DFT results

formula & symmetry & system & functional & remark & result & measured \\
\hline
Sr2PtH4 & I4/mmm & neutral H vacancy (12-fold site), 35-atom cell & HSE06 & - & calculated widest gap near the Fermi level 1.240 eV; calculated gap between filled and empty levels 0.000 eV & - \\
CrSrLiF6 & #149 & neutral F vacancy, 27 atoms per supercell & RS-DDH & - & calculated widest gap near the Fermi level 5.832 eV; calculated gap between filled and empty levels 5.832 eV; net spin moment of the cell 10 μB; largest spin moment on one atom 3.629 μB & - \\
Mg2Ba2Sb2O & #194 & - & WC & - & calculated widest gap near the Fermi level 0.964 eV; calculated gap between filled and empty levels 0.964 eV & - \\
SiS2 & P21/c & Pt substituting for Si, 1 in 12 & B1WC & doubtful & calculated widest gap near the Fermi level 1.767 eV & - \\
CdCs3H5 & #140 & Ba-on-Cs substitution (8-fold site), 1 out of 24 & r2SCAN & - & calculated widest gap near the Fermi level 2.955 eV; calculated gap between filled and empty levels 0.000 eV & - \\
zircon-type hafnium(IV) silicate & - & - & MS-B86bl & - & calculated widest gap near the Fermi level 5.670 eV; calculated gap between filled and empty levels 5.670 eV & HfSiO4 (amorphous): band gap 6.0 eV \\
stannite copper zinc tin selenide & - & - & HSE06 & doubtful & calculated widest gap near the Fermi level 0.626 eV & Cu2ZnSnSe4 (I-4): band gap 0.98 eV (powder, diffuse reflectance) \\
silver(I) tricyanomethanide & #8 & Mg-on-Ag substitution, 1 out of 4 & HSE06+D3(BJ) & - & calculated widest gap near the Fermi level 3.000 eV; calculated gap between filled and empty levels 0.000 eV & - \\
PbSrTeO6 & #149 & neutral Pb self-interstitial, 27 atoms per supercell & GAM & - & calculated widest gap near the Fermi level 1.294 eV; calculated gap between filled and empty levels 1.294 eV & - \\
Pt3TiS3Se5 & #8 & neutral S antisite on the Se site (site 2 of 5), 24 atoms per supercell & HSE06+D3(BJ) & - & calculated widest gap near the Fermi level 0.643 eV; calculated gap between filled and empty levels 0.643 eV & - \\
Ti2HfGeO8 & #8 & Zr-on-Ti substitution (5-fold site), 1 out of 6 & r²SCAN+rVV10 & - & calculated widest gap near the Fermi level 3.084 eV; calculated gap between filled and empty levels 3.084 eV & - \\
CrRb2F5 & #123 & S-on-F substitution (2-fold site), 1 out of 20 & PBEsol & - & calculated widest gap near the Fermi level 1.097 eV; calculated gap between filled and empty levels 0.000 eV & - \\
AlIn7P7As & #6 & - & HSE06 & - & calculated widest gap near the Fermi level 1.403 eV; calculated gap between filled and empty levels 1.403 eV & - \\
YAP (yttrium monoaluminate) & - & - & GW (G₀W₀@r²SCAN) & - & calculated widest gap near the Fermi level 8.001 eV; calculated gap between filled and empty levels 8.001 eV & - \\
Sn3TiS7Se & #160 & I-on-S substitution (site 3 of 3), 1 out of 14 & HSE06 & - & calculated widest gap near the Fermi level 0.942 eV; calculated gap between filled and empty levels 0.000 eV & - \\
ordered Cd0.75Hg0.25Te & #156 & - & HSE06 & - & calculated widest gap near the Fermi level 0.954 eV; calculated gap between filled and empty levels 0.954 eV & Cd0.75Hg0.25Te (alloy, F-43m): optical gap 1.15 eV (film, electrodeposited as x = 0.72, annealed at 300 C with Hg loss, optical absorption) \\
tetragonal trilead tetraoxide & - & Ca-on-Pb substitution (3-fold site), 1 out of 12 & HSE06 & - & calculated widest gap near the Fermi level 2.048 eV; calculated gap between filled and empty levels 2.048 eV & undoped Pb3O4 (red lead, P42/mbc): band gap 2.25 eV \\
ordered Ba0.75Ca0.25Te & #65 & - & r2SCAN & - & calculated widest gap near the Fermi level 1.925 eV; calculated gap between filled and empty levels 1.925 eV & - \\
thortveitite-type scandium digermanate & - & C-on-Ge substitution, 1 out of 6 & MS0 & - & calculated widest gap near the Fermi level 4.747 eV; calculated gap between filled and empty levels 4.747 eV & - \\
Sn6SiO8 & #119 & - & PBE0 & - & calculated widest gap near the Fermi level 2.872 eV; calculated gap between filled and empty levels 2.872 eV & - \\
ThTa2O7 & P-1 & neutral O vacancy (site 4 of 7), 40-atom cell & DD-r²SCANH & doubtful & calculated widest gap near the Fermi level 3.401 eV; net spin moment of the cell 0.500 μB; largest spin moment on one atom 0.071 μB & - \\
Ta2Bi4O11 & #2 & Zr-on-Ta substitution (site 1 of 2), 1 out of 4 & M05 & - & calculated widest gap near the Fermi level 2.796 eV; calculated gap between filled and empty levels 1.580 eV; net spin moment of the cell 1 μB; largest spin moment on one atom 0.206 μB & - \\
Cu2Sr5O8 & #139 & Pb-on-Sr substitution (site 2 of 2), 1 out of 15 & HSE06 & - & calculated widest gap near the Fermi level 1.473 eV; calculated gap between filled and empty levels 1.473 eV & - \\
InAgSe2O8 & #12 & - & evGW0@PBEsol & - & calculated widest gap near the Fermi level 4.125 eV; calculated gap between filled and empty levels 4.125 eV & - \\
AlGa5InAs7 & #160 & - & HSE06 & - & calculated widest gap near the Fermi level 1.044 eV; calculated gap between filled and empty levels 1.044 eV & - \\
GaAgGeSe4 & #82 & - & r2SCAN & - & calculated widest gap near the Fermi level 1.607 eV; calculated gap between filled and empty levels 1.607 eV & Ag0.5Ga0.5Ge0.5Se2 (alloy, I-42d): band gap 2.01 eV (UV-Vis diffuse reflectance) \\
wurtzite InP & P63mc & Ni substituting for In, 1 in 18 & PBEsol & - & calculated widest gap near the Fermi level 0.301 eV; calculated gap between filled and empty levels 0.000 eV & InP (P63mc): band gap 1.42 eV (nanostructure, 300 K, photoluminescence) \\
Ga8TeSe5S2 & #156 & neutral Se vacancy (site 1 of 5), 48 atoms per supercell & EV93 & - & calculated widest gap near the Fermi level 0.377 eV; calculated gap between filled and empty levels 0.377 eV & - \\
PtSn3S7Te & #160 & - & PBEsol & - & calculated widest gap near the Fermi level 0.318 eV; calculated gap between filled and empty levels 0.318 eV & - \\
ZnCd2MgO4 & #12 & In-on-Cd substitution, 1 out of 8 & HSE06 & - & calculated widest gap near the Fermi level 1.761 eV; calculated gap between filled and empty levels 0.000 eV & - \\
ordered Hf0.25Zr0.75O2 & #8 & - & HSE06 & - & calculated widest gap near the Fermi level 5.670 eV; calculated gap between filled and empty levels 5.670 eV & - \\
magnesium monoxide & #225 & Pd-on-Mg substitution, 1 out of 27 & PBEsol & doubtful & calculated widest gap near the Fermi level 1.554 eV & undoped MgO (magnesia, Fm-3m): band gap 7.8 eV \\